Calculated properties

ordered W<sub>0.0625</sub>Mo<sub>0.9375</sub> (Pm-3m) by PET-OMAD-S (machine-learned potential) => volume 15.4 Å³/atom
CaYCu<sub>2</sub>Ga (Imm2), lattice parameters set to CaYIr<sub>2</sub>Ga values by DFT (PBEsol) => bulk modulus 62 GPa
fergusonite yttrium orthoniobate (C2/c) by PBE0 => calculated smallest direct gap 6.138 eV; vs experimental value: optical gap = 4.3 eV (luminescence excitation spectrum)
ordered Sn<sub>0.5</sub>Ge<sub>0.5</sub>Se (P4/mmm) by OFR2 => energy relative to the R-3m order 26.35 meV/atom
CaPtPd<sub>2</sub> (P4/mmm) by HSE06 hybrid DFT => volume 17.1 Å³/atom
MgPb<sub>3</sub>Sn<sub>2</sub>Se<sub>6</sub> (P3m1) by HSE06 hybrid DFT => calculated smallest direct gap 0.377 eV
FePt<sub>3</sub> (I4/mmm) by r2SCAN meta-GGA => net magnetic moment 1.07 μB/atom; vs experimental value: Fe0.25Pt0.75 (alloy, Fm-3m): saturation moment per atom = 0.94 μB (4.2 K, magnetization)
Cd<sub>4</sub>MnSe<sub>4</sub>Te (I-4) by r²SCAN+rVV10 => net magnetic moment 0.50 μB/atom
C<sub>12</sub>H<sub>12</sub>N<sub>2</sub>Te<sub>2</sub> (P-1), pressure: 3 GPa by r²SCAN+D3(BJ)-ATM => mean electron effective mass 0.90 m_e
ordered Hg<sub>0.4</sub>Zn<sub>0.6</sub>S<sub>0.4</sub>Te<sub>0.6</sub> (R3m) by DFT (PBEsol) => calculated band gap 0.00 eV
antifluorite dimagnesium germanide (Fm-3m) by HSE06@PBE => calculated band gap 0.53 eV; vs experimental value: band gap = 0.57 eV (0 K, indirect)
Y<sub>3</sub>Si (R-3m) by PET-OMat-S (machine-learned potential) (remark: without LO-TO splitting) => highest zone-center phonon frequency 314 cm-1